{"compound": "SnGe", "space_group": "P63mc", "method": "GGA-PBE", "remark": "without LO-TO splitting", "highest-frequency Γ mode without LO–TO splitting [cm⁻¹]": 223}
{"compound": "AlGaNP", "space_group": "P3m1", "method": "PET-OMAD-S+D3(BJ) (machine-learned potential)", "remark": "without LO-TO splitting", "highest-frequency Γ mode without LO–TO splitting [cm⁻¹]": 544}
{"compound": "lanthanum fluoride LaF3", "space_group": "Pnma", "system": "uniaxial strain ∥ [100]: +1%", "method": "PET-OMat-S (machine-learned potential)", "remark": "without LO-TO splitting", "highest-frequency Γ mode without LO–TO splitting [cm⁻¹]": 432}
{"compound": "zinc-blende InP", "system": "biaxial ε∥ = -1%, (001) plane", "method": "PET-OMAD-S+D3(BJ) (machine-learned potential)", "remark": "without LO-TO splitting", "highest-frequency Γ mode without LO–TO splitting [cm⁻¹]": 313, "experimental value": "unstrained InP (zinc blende, F-43m): highest zone-centre phonon 305 cm⁻¹ (single crystal, 300 K, Raman scattering)"}
{"compound": "Si5C3", "space_group": "P-43m", "system": "biaxial ε∥ = -3%, (001) plane", "method": "GGA-PBE", "remark": "without LO-TO splitting", "highest-frequency Γ mode without LO–TO splitting [cm⁻¹]": 702}
{"compound": "silver tantalum nitride AgTaN2", "space_group": "R-3m", "method": "PET-OMAD-S (machine-learned potential)", "remark": "without LO-TO splitting", "highest-frequency Γ mode without LO–TO splitting [cm⁻¹]": 637}
{"compound": "scandium gallium oxide ScGa3O6", "space_group": "Cm", "method": "MACE-MPA-0 (machine-learned potential)", "remark": "without LO-TO splitting", "highest-frequency Γ mode without LO–TO splitting [cm⁻¹]": 697}
{"compound": "MnFeNi2 intermetallic", "space_group": "Pmm2", "method": "MACE-MPA-0 (machine-learned potential)", "remark": "without LO-TO splitting", "highest-frequency Γ mode without LO–TO splitting [cm⁻¹]": 264}
{"compound": "niobium tungsten selenide NbWSe4", "space_group": "Cmmm", "method": "GGA-PBEsol", "remark": "without LO-TO splitting", "highest-frequency Γ mode without LO–TO splitting [cm⁻¹]": 279}
{"compound": "rock-salt PbSe", "space_group": "Fm-3m", "method": "revTPSS", "remark": "without LO-TO splitting", "highest-frequency Γ mode without LO–TO splitting [cm⁻¹]": 59, "experimental value": "zone-centre TO phonon 5.5 meV (rock-salt)"}
{"compound": "ZnBaC2O6", "space_group": "R-3m", "method": "MACE-MPA-0 (machine-learned potential)", "remark": "without LO-TO splitting", "highest-frequency Γ mode without LO–TO splitting [cm⁻¹]": 1363}
{"compound": "NbTaP2O10", "space_group": "Pm", "method": "PET-OMAD-S (machine-learned potential)", "remark": "without LO-TO splitting", "highest-frequency Γ mode without LO–TO splitting [cm⁻¹]": 1331}
{"compound": "hcp Ru", "space_group": "P63/mmc", "system": "+3% biaxial strain in the (10-10) plane", "method": "PET-OMAD-S (machine-learned potential)", "remark": "without LO-TO splitting", "highest-frequency Γ mode without LO–TO splitting [cm⁻¹]": 196}
{"compound": "Ta3W2C5", "space_group": "I4/mmm", "method": "PET-OMAD-S (machine-learned potential)", "remark": "without LO-TO splitting", "highest-frequency Γ mode without LO–TO splitting [cm⁻¹]": 705}
{"compound": "SiGe", "space_group": "Imm2", "system": "biaxial ε∥ = -1%, (001) plane", "method": "GGA-PBE", "remark": "without LO-TO splitting", "highest-frequency Γ mode without LO–TO splitting [cm⁻¹]": 475, "experimental value": "Si0.5Ge0.5 (diamond-type random alloy, Fd-3m): highest zone-centre phonon 490 cm⁻¹ (film, 300 K, Raman scattering)"}
{"compound": "beta-Li3N", "system": "biaxial ε∥ = +2.25%, (10-10) plane", "method": "LDA", "remark": "without LO-TO splitting", "highest-frequency Γ mode without LO–TO splitting [cm⁻¹]": 621}